Computed values

When C2Cl2N2S2Ti (P-1) is calculated with r2SCAN, of the electrons alone, at long wavelengths, the index of refraction is 2.337 and the birefringence δ is 1.078. When NaHfF5 (R-3) is calculated with r²SCAN, the formation energy from the elements is -3.82 eV atom⁻¹. In the lab, ClTl (Pm-3m) shows a volume of 29.68 Å³/atom (diffraction). We ran r2SCAN+rVV10 on ClTl (Cmcm) and found that its average volume per atom is 29.4 Å3/atom. When Ca2CdLi6O6 (R-3) is calculated with r²SCAN, the average volume per atom is 10.3 Å3/atom. We ran PBEsol on ordered Hf0.5Zr0.5N (R-3m) and found that its formation energy from the elements is -1.91 eV atom⁻¹. We ran HSE06 on WB2Se3S (P3m1) and found that its calculated lowest direct bandgap is 2.14 eV. We ran r2SCAN+rVV10 on 1H-AlCaSi and found that its total magnetic moment per atom is 0.00 Bohr magnetons per atom. When Br5InSn2 (I4/mcm) is calculated with an independent-particle absorption spectrum (r2SCAN+rVV10, shifted to HSE06's gap), the birefringence (λ = 589 nm) is 0.137, the RI at 589 nm is 2.65 and the calculated optical absorption edge minus bandgap is 0.27 eV. When Ag2HgI4 (P-42m) is calculated with r²SCAN, the electronic contribution to the dielectric constant from r2SCAN is 5.20. We ran r²SCAN on AsHLiNi (P-6m2) and found that its density is 5.20 g/cm³, its cohesive energy per atom is 3.17 eV atom⁻¹ and its DOS(E_F) is 0.299 per eV per atom. We ran HSE06 on F12Hg3Sb2 (P-1) and found that its calculated lowest direct bandgap is 2.76 eV. When CsN2P (Cmce) is calculated with r²SCAN, the formation energy from the elements is -0.66 eV atom⁻¹.